DFT results

Cd3Sn2Se3Te2 (R3m) by PET-OMat-S (machine-learned potential) → volume per atom 35.8 Å³/atom
Fe3Ir8 (C2/m) by DFT (r2SCAN) (remark: doubtful) → volume per atom 13.7 Å³/atom
C20H20S2 (P-1), under 2 GPa by r2SCAN+D3(BJ) → volume per atom 8.3 Å³/atom [experiment: C20H20S2 (P-1) at ambient pressure: volume 10.03 Å³/atom (300 K, diffraction)]
MoWPt4 (C2/m), -1.6% biaxial strain in the (100) plane by EAM (force field) → volume per atom 15.6 Å³/atom
magnesium acetylide (P42/mnm), biaxial ε∥ = -0.8%, (001) plane by hybrid DFT (HSE06) → volume per atom 12.6 Å³/atom
Co4Au (I4/m), no spin by DFT (r2SCAN) → volume per atom 11.5 Å³/atom
Mg5FeS6 (C2/m) by DFT (r2SCAN) → volume per atom 17.2 Å³/atom
nickel orthosilicate (Fd-3m), under 10 GPa by MACE-MPA-0 (machine-learned potential) → volume per atom 9.3 Å³/atom [experiment: Ni2SiO4 (Fd-3m) at ambient pressure: volume 9.30 Å³/atom (293 K, diffraction)]
Mo15Sn2Se19 (R-3c), -2% biaxial strain in the (0001) plane by PET-MAD-S 1.6 (machine-learned potential) → volume per atom 22.0 Å³/atom
PdRhAs (P4/nmm) by hybrid DFT (HSE06) → volume per atom 15.3 Å³/atom
C2H3P (Cmc21), under 3 GPa by HSE06+D3 → volume per atom 10.9 Å³/atom
CuTa6P2 (P-62m) by DFT (LDA) → volume per atom 15.2 Å³/atom
Bi3Ba6N2 (I4/mmm) by HISS (remark: doubtful: it relaxed to a cell whose proportions differ from the given one's by over 8%) → volume per atom 37.4 Å³/atom
YBi2S4I (C2/m) by PET-MAD-S 1.6 (machine-learned potential) (remark: doubtful: it relaxed to a cell whose proportions differ from the given one's by over 8%) → volume per atom 27.7 Å³/atom
SiO2 (Fd-3m) by DFT (r2SCAN) → volume per atom 16.9 Å³/atom [experiment: volume 15.04 Å³/atom (diffraction)]
CdSr3O4 (Pm-3m) by TM → volume per atom 16.2 Å³/atom
SnNiCr (F-43m) by DFT (PBEsol) (remark: not the ground state) → volume per atom 16.0 Å³/atom
Y2IrCo (P4/mmm) by PET-OMat-S (machine-learned potential) → volume per atom 19.6 Å³/atom
WSI4 (P-1) by PET-OMat-S+D3(BJ) (machine-learned potential) → volume per atom 32.8 Å³/atom
PdLa4O7 (C2/m), uniaxial strain ε = -3% along [100] by DFT (PBEsol) → volume per atom 15.0 Å³/atom [experiment: unstrained PdLa4O7 (C2/m): volume 15.51 Å³/atom (diffraction)]
rutile (titanium dioxide) by DFT (r2SCAN) → volume per atom 10.4 Å³/atom [experiment: volume 10.39 Å³/atom (diffraction)]
Pd3RuGe4 (Pm), biaxial ε∥ = +2%, (001) plane by DFT (PBEsol) → volume per atom 15.7 Å³/atom
In3Co3Ni2 (P-62m) by DFT (r2SCAN) → volume per atom 15.2 Å³/atom
sigma-phase AlTa2, uniaxial strain ε = +1% along [100] by EAM (force field) → volume per atom 18.2 Å³/atom